formula, space group, case, experiment, functional, remark, result
ZrPt3SSe7, Cm, -, -, HSE, doubtful: it includes the strain energy of another functional's geometry, formation energy -0.72 eV/atom
Ti-Ru-Ni-Al compound TiRuNi3Al3, "Amm2, orthorhombic", -, -, r2SCAN+rVV10, -, D(E) averaged from about 0.2 eV below to about 0.2 eV above E_F 0.601 states/eV per atom
C6H12Cl2HgN4Te3, "P-1, triclinic", -, -, BEEF-vdW, doubtful: it includes the strain energy of another functional's geometry, formation energy -0.04 eV/atom
vanadium silver selenide (V6AgSe8), "R-3, rhombohedral", -, -, LDA, -, D(E) averaged from about 0.4 eV below to about 0.4 eV above E_F 0.789 states/eV per atom
Ir-Rh-Ga compound IrRhGa4, "P4/mmm, tetragonal", -, -, MS-B86bl, -, cell volume per atom 16.8 A^3/atom
samarium oxide (SmO2), "C2/m, monoclinic", -, -, HSE, -, maximum local spin moment 4.900 μ_B
double perovskite La2ZnIrO6, -, pressure: 7.5 GPa, "La2ZnIrO6 (P21/c): a = 5.599, b = 5.682 Å (300 K, powder XRD, on the paper's own axes)", r²SCAN, -, lattice parameter a 5.543 Å; lattice constant b 5.625 Å; cell parameter along the c axis 9.542 Å; crystallographic density D_x 8.627 g/cm3; average nearest-neighbor distance 2.082 Å; min. La–1NN distance 2.377 Å
Pb5SiC4, "R3m, rhombohedral", -, -, MS-PBEl, -, D(E) averaged from about 0.2 eV below to about 0.2 eV above E_F 0.382 states/eV per atom
Ta7Ni, Im-3m, "+2.25% biaxial strain in the (110) plane, other dimensions held", -, r²SCAN, -, average nearest-neighbor distance 2.831 Å; min. Ta–1NN distance 2.831 Å; d_max from Ta to its first coordination shell 2.873 Å
Pb3Te2Br2, C2/m, -, -, GGA-PBEsol, -, crystallographic density D_x 6.748 g/cm3; average nearest-neighbor distance 3.060 Å; lattice parameter a 14.94 Å; lattice constant b 4.512 Å; cell parameter along the c axis 7.798 Å; cell angle beta (conventional cell) 103.9 °
chromium(III) oxide chloride, -, "freestanding sheet, +1% in-plane uniaxial strain perpendicular to the shortest lattice vector", -, PET-OMat-S (machine-learned potential), -, "ΔE vs. the undeformed cell 1.080 meV/atom; σ_2D (uniaxial, tensile positive) 1.575 N/m"
C6H6S6, "P2_1/c, monoclinic", +0.8% uniaxial strain parallel to [010], -, r2SCANh, -, calculated E_g 3.38 eV
nickel germanide (NiGe4), "P3_121, trigonal", -, -, GGA-PBEsol, -, formation energy -0.06 eV/atom
InAl3AsPSb2, "I2_12_12_1, orthorhombic", -, -, MACE-MPA-0 (machine-learned potential), -, bulk modulus B_0 61 GPa
Ag2VPO6, C2/m, +1% biaxial strain in the (100) plane, -, RS-DDH, -, calculated minimum vertical band gap 3.859 eV
Pb4GeSe3Te2, "R-3m, rhombohedral", in the Pb4SnSe3Te2 lattice, -, r2SCAN+rVV10, doubtful, hole effective mass (harmonic mean over directions) 0.122 m_e
GaBr2I, C2/m, -, -, rev-vdW-DF2, -, G_Hill 8.99 GPa; aggregate Young's modulus Y (VRH) 23.14 GPa; Poisson's ratio (Voigt–Reuss–Hill average) 0.287
La4VP2Se, "P2/m, monoclinic", -, -, HSE, not the ground state, formation energy -1.30 eV/atom
Ba-Sr-Ca-Zn compound Ba5Sr3Ca2Zn2, "I4mm, tetragonal", "I4mm-type order, 47% pairs of dissimilar atoms", -, GGA-PBEsol, -, cell volume per atom 44.6 A^3/atom
Cu-Zr compound CuZr, "R-3m, rhombohedral", -, -, EAM (force field), doubtful: it relaxed to a cell whose proportions differ from the given one's by over 8%, ΔE relative to Cm 36.44 meV/atom
scandium bismuth sulfide (Sc2BiS), "R-3m, rhombohedral", -, -, HSE, without LO-TO splitting, highest-frequency Γ mode without LO–TO splitting 298 cm-1
Rh-Co-Al compound RhCo3Al4, "P4/mmm, tetragonal", -, -, WC, -, calculated E_g 0.00 eV
Ag2CdGeSSe3, "Cm, monoclinic", -, -, PET-OMAD-S+D3(BJ) (machine-learned potential), -, G_Hill 13.16 GPa; aggregate Young's modulus Y (VRH) 36.68 GPa; Poisson's ratio (Voigt–Reuss–Hill average) 0.393; isotropic aggregate V_P 3.586 km s⁻¹; isotropic aggregate V_S 1.504 km s⁻¹; Debye characteristic temperature from elastic data 175.8 K
AgZnPS2O2, "C2, monoclinic", -, -, HSE, -, cell volume per atom 18.3 A^3/atom